With HSE06, we obtain for Cu2HgSiTe4 (I-4, No. 82) a calculated band gap of 1.04 eV.
With HSE06+D3, we obtain for RbAgCdTe2 (Cccm, No. 66) a calculated band gap of 1.96 eV.
With HSE06, we obtain for LiSi3As3 (Pbam, No. 55) a calculated band gap of 1.78 eV.
Calculations on Si2C (Pna21, No. 33) with HSE06 yield a calculated band gap of 0.00 eV.
With HSE06, we obtain for MgZn2Sb2 (P-3m1, No. 164) a calculated band gap of 0.00 eV.
With HSE06, we obtain for InC3Te (R-3m, No. 166) a calculated band gap of 0.08 eV.
With HSE06, we obtain for PbAl9P9Te2S36 (P1) a calculated band gap of 1.56 eV.
With r2SCAN, we obtain for Se5S (P2/c, No. 13) a calculated band gap of 1.27 eV.
With r2SCAN, we obtain for Sr2ZnF2 (I4/mmm, No. 139) a calculated band gap of 0.00 eV.
With HSE06, we obtain for TlBiSe2 (Fd-3m, No. 227) (remark: without spin-orbit coupling) a calculated band gap of 0.37 eV.
Calculations on K2Sn2O3 (Pmmn, No. 59) with r2SCAN+rVV10 yield a calculated band gap of 1.35 eV.
Calculations on Zn4H2SCl4 (P63mc, No. 186) with HSE06 yield a calculated band gap of 4.86 eV.
Calculations on AlS (P2/m, No. 10) with HSE06 yield a calculated band gap of 2.62 eV.
With DD-RSH-CAM with spin-orbit coupling, we obtain for BaMg2WN4 (P3121) a calculated band gap of 4.01 eV.
Calculations on CuAgSi (P63/mmc) with r2SCAN yield a calculated band gap of 0.00 eV.
Calculations on BaSrGaNbO6 (F-43m, No. 216) with DD-RSH-CAM with spin-orbit coupling yield a calculated band gap of 6.00 eV.
Calculations on In2Se3 (Cmc21) with r2SCAN+rVV10 yield a calculated band gap of 0.86 eV. Experiment gives In2Se3 (phase not stated) a band gap of 1.3 eV.
Calculations on YbBe2P2 (P-3m1) with HSE06 yield a calculated band gap of 0.60 eV.
Calculations on ZnInPS (R3m, No. 160) with DD-r2SCANH with spin-orbit coupling yield a calculated band gap of 1.94 eV.
Calculations on Cu3VO4 (Pmn21, No. 31) with HSE06 yield a calculated band gap of 2.18 eV. Experimentally, Cu3VO4 (I-42m) has an optical gap of 1.17 eV (roughly, at an unstated temperature, by diffuse reflectance, on a powder).
Calculations on OsPtP4 (P21/c, No. 14) with HSE06 yield a calculated band gap of 0.00 eV.
With r2SCAN, we obtain for Mo3Re2Tc3 (R32, No. 155) a calculated band gap of 0.00 eV.
Calculations on K7NaSn2Ge6 (Pa-3, No. 205) with r2SCAN yield a calculated band gap of 1.72 eV.
Calculations on Al2Se3 (R-3c, No. 167) with r2SCAN yield a calculated band gap of 1.91 eV. Experimentally, Al2Se3 (defect wurtzite, P63mc) has a band gap of 3.1 eV (300 K).
Calculations on HgCd7S16 (R-3, No. 148) with HSE06 yield a calculated band gap of 1.86 eV.
Calculations on CuBO2 (I-4m2) with HSE06 yield a calculated band gap of 3.07 eV.
Calculations on Zn4CoFe2GaSn4N12 (C2, No. 5) with HSE06 yield a calculated band gap of 1.83 eV.
With HSE06, we obtain for Bi2OF4 (R-3m, No. 166) a calculated band gap of 5.25 eV.
Calculations on β-NaFeO2-type MgSiN2 with DD-r2SCANH yield a calculated band gap of 6.65 eV. When it is measured, the band gap is 5.6 eV (wurtzite-type superstructure, orthorhombic, powder, X-ray absorption and emission spectroscopy).
Calculations on Re2SiO6 (P-31m) with HSE06 yield a calculated band gap of 1.05 eV.
With HSE06, we obtain for ZnBiSb (P41212, No. 92) a calculated band gap of 1.11 eV.
With r2SCAN+rVV10, we obtain for Cs2Hg3Se4 (Ibam) a calculated band gap of 1.76 eV. Measurements on it find a band gap of 2.1 eV.